First-principles data

monoclinic Bi2AsSe2 (C2/m, monoclinic) by r²SCAN+D3(BJ) => volume 27.7 Å^3/atom
Si7C3 (Cm) by GGA-PBEsol => D(E) averaged from about 0.2 eV below to about 0.2 eV above EF 0.126 states/eV per atom
tetragonal Ni3Pt4Ir (I4/mmm, tetragonal) by r²SCAN+SOC => D(E) averaged from about 0.2 eV below to about 0.2 eV above EF 1.144 states/eV per atom, largest on-site spin moment 0.869 μB, largest magnitude of the atomic orbital moment μL 0.054 μB
rhombohedral In3Co4Mn (R-3m, rhombohedral) by GGA-PBEsol => D(E) averaged from about 0.2 eV below to about 0.2 eV above EF 0.716 states/eV per atom, spin polarisation near the Fermi level 18.55 %, largest on-site spin moment 3.190 μB
tetragonal GaCd2LiSe4 (I-4, tetragonal) by r²SCAN => C33 58.88 GPa, C44 23.35 GPa, Hill-averaged Poisson ratio 0.328, longitudinal wave velocity of the polycrystalline aggregate 3.733 km s⁻¹, aggregate shear-wave velocity VS 1.888 km s⁻¹, Debye temperature derived from elastic moduli 213.2 K
alpha-Bi2SeO5, +1.5% (010) biaxial strain by HSE06+D3(BJ) => calculated E_gap 4.18 eV
orthorhombic PdRuHf2P2 (Pmm2, orthorhombic) by MACE-MPA-0 (machine-learned potential) => volume 17.7 Å^3/atom
trigonal BaSi2 (P-3m1), -2% uniaxial strain along [1-100] by MS-PBEl => volume 25.5 Å^3/atom; vs expt.: unstrained BaSi2 (P-3m1): volume 25.20 Å³/atom (diffraction)
orthorhombic Ca3GeO (Imma, orthorhombic), ε = +2.25% along [010], all other strain components zero by r²SCAN => strain-induced change in total energy 4.058 meV atom⁻¹, stress along the uniaxial loading direction (positive for tension) 2.686 GPa
trigonal Sn6Se5Te (P-3m1, trigonal), using the Pb6Se5Te cell parameters by r²SCAN => nearest-neighbor distance averaged over all atoms 3.107 angstrom, average distance from the Sn site to its 6 nearest neighbors 3.120 angstrom
tetragonal CuKCsBrCl6 (P4/nmm, tetragonal) by r²SCAN => electron effective mass 0.38 m₀
cubic SnHf3 (Pm-3n, cubic) by HSE => E_f -0.21 eV/atom